compound & space group & system & observed & method & remark & result \\
\hline
ZrSe$_2$Br$_2$ & C2/m, monoclinic & - & - & GW (G0W0 from PBEsol) & - & computed lowest direct band-gap energy E$_{dir}$ 2.321 eV \\
W3Mo & Fm-3m & - & - & mBEEF & - & atomic volume 15.4 Å³ per atom \\
CaLaN4 & C2 & on the lattice of SrLaN4 & - & PBEsol & - & ρ(300 K) 27.3 μΩ-cm \\
KAgF2 & P63/mmc & -3% biaxial strain in the (11-20) plane & - & DD-PBE0 & - & computed lowest direct band-gap energy E$_{dir}$ 6.296 eV \\
GeTe$_3$ & P4/mmm, tetragonal & - & - & PET-OMAD-S (machine-learned potential) & - & bulk modulus B 52 GPa \\
PbMg$_4$SeTe$_4$ & I4/mmm, tetragonal & external pressure of 6 GPa & - & PBEsol & - & atomic volume 23.9 Å³ per atom \\
LiCuIn$_2$Te$_4$ & I$\bar{4}$2m, tetragonal & - & - & r2SCAN & - & ρ 5.319 g/cc; mean NN distance 2.664 Å; lattice constant a 6.338 Å; lattice constant c 12.60 Å; mean distance d$_{avg}$ of the 4 nearest atoms from the Li site 2.734 Å \\
4H-gallium selenide & - & +1% strain applied along the [1$\bar{1}$00] axis & - & PET-OMat-S+D3(BJ) (machine-learned potential) & - & total energy per atom referenced to zero strain 0.639 meV/atom; uniaxial stress (+ tensile, − compressive) 0.825 GPa \\
LiO & P-6m2 & +4.5% shear strain between [0001] and [11-20] & - & PET-OMat-S (machine-learned potential) & - & total energy per atom referenced to zero strain 0.279 meV/atom; τ$_{shear}$ 0.217 GPa \\
hafnium germanate & C2/m, monoclinic & - & HfGeO4 (I41/a): volume = 10.34 Å³/atom (diffraction) & SevenNet-0 (machine-learned potential) & - & atomic volume 13.1 Å³ per atom \\
ordered CuAlSe$_{0.5}$S$_{1.5}$ & C2, monoclinic & - & - & HISS & - & polycrystalline shear wave velocity 3.086 km s⁻¹; elastic Debye temperature θ$_D$ 382.9 K \\
VRh$_3$ & R$\bar{3}$m, rhombohedral & - & - & optB88-vdW & - & DOS near E$_F$ (about ±0.4 eV) 0.795 states/eV per atom \\
ordered Zn$_{0.25}$Hg$_{0.75}$S & R3m, rhombohedral & - & - & rSCAN & doubtful: the gap is so narrow that the bands may be inverted & harmonic average of the effective mass of holes over crystal directions 0.086 m₀ \\
Sc$_3$AlSi$_2$ & Immm, orthorhombic & - & - & LDA & - & bulk modulus B 102 GPa \\
InGaAlAs3 & C2221 & - & - & r2SCAN & without LO-TO splitting & highest phonon wavenumber at q = 0 (without LO–TO splitting) 362 cm-1 \\
aluminum arsenate & Cmmm, orthorhombic & - & AlAsO4 (low-quartz type, P3121): bulk modulus = 36 GPa (single crystal, single-crystal X-ray diffraction in diamond-anvil cell) & PBEsol & - & bulk modulus B 225 GPa \\
MgZrRhCu & F-43m & - & - & LDA & - & E$_f$ -0.42 eV per atom \\
KTlCu$_2$Br$_4$ & I222, orthorhombic & - & - & PBEsol & - & bulk modulus B 13 GPa \\
HfZrGe2O8 & I-4m2 & - & - & mTASK & - & CBM effective mass 0.66 m₀ \\
NbSiP & P4/nmm, tetragonal & applied [001]–[110] shear of +1.5% & - & r2SCAN & without LO-TO splitting & highest phonon wavenumber at q = 0 (without LO–TO splitting) 458 cm-1 \\
BaLi$_2$Te$_2$ & I4/mmm, tetragonal & - & - & PBEsol & - & harmonic average of the effective mass of holes over crystal directions 0.446 m₀; isotropic shear modulus μ (Hill approximation) 18.44 GPa; Hill-averaged Young's modulus 46.56 GPa; elastic modulus C$_{11}$ 68.16 GPa; elastic modulus C$_{12}$ 10.77 GPa \\
AuInO2 & R-3m & - & - & WC & without LO-TO splitting & highest phonon wavenumber at q = 0 (without LO–TO splitting) 617 cm-1 \\
AgAlSTe & Cc, monoclinic & - & - & PET-MAD-S 1.6 (machine-learned potential) & - & E$_f$ -0.66 eV per atom \\
HfSnO$_4$ & Cmmm, orthorhombic & -4.5% biaxial strain in (001), no Poisson relaxation & - & r2SCAN & - & mean NN distance 1.985 Å; min. Sn–1NN distance 1.974 Å; maximum first-shell bond length around tin 2.035 Å \\
Ag$_3$AsSe$_4$ & P$\bar{4}$3m, cubic & (111) biaxial strain, ε = -0.8% & - & PBEsol & - & total energy per atom referenced to zero strain 0.712 meV/atom; direction-averaged in-plane stress σ$_{ip}$ (positive for tension) -0.575 GPa \\
SrZn & Cmcm, orthorhombic & - & - & r2SCAN+D3(BJ) & - & DOS near E$_F$ (about ±0.2 eV) 0.880 states/eV per atom; average band velocity magnitude at E$_F$ 3.938 10⁵ m/s \\
LiHf$_4$InC$_2$ & P$\bar{6}$m2, hexagonal & - & - & SCAN+rVV10 & - & DOS near E$_F$ (about ±0.2 eV) 0.502 states/eV per atom \\
Y$_3$ZnAl$_2$ & P4/mmm, tetragonal & fixed Sc$_3$ZnAl$_2$ cell & - & HSE06 & - & computed energy band gap 0.00 eV \\
MnAl$_5$ & P$\bar{6}$2m, hexagonal & - & - & PBEsol & - & wavenumber of the lowest-lying optical phonon at the Brillouin zone centre (negative if imaginary) 168.1 cm-1 \\
Ga$_4$SnSb$_2$Se & I$\bar{4}$2m, tetragonal & - & - & PBEsol & without LO-TO splitting & highest phonon wavenumber at q = 0 (without LO–TO splitting) 228 cm-1 \\
tetragonal zircon BVO & I4$_1$/amd, tetragonal & - & - & PBEsol & - & isotropic shear modulus μ (Hill approximation) 37.15 GPa; Hill-averaged Young's modulus 101.2 GPa; elastic modulus C$_{11}$ 202.0 GPa; elastic modulus C$_{12}$ 44.92 GPa; elastic modulus C$_{13}$ 89.20 GPa; elastic modulus C$_{33}$ 284.5 GPa \\
Cr2TiNbHf2N6 & C2 & - & - & WC & - & DOS near E$_F$ (about ±0.4 eV) 0.423 states/eV per atom; spin polarization near the Fermi level 8.36 %; maximum spin magnetic moment on a single atom 2.389 μB \\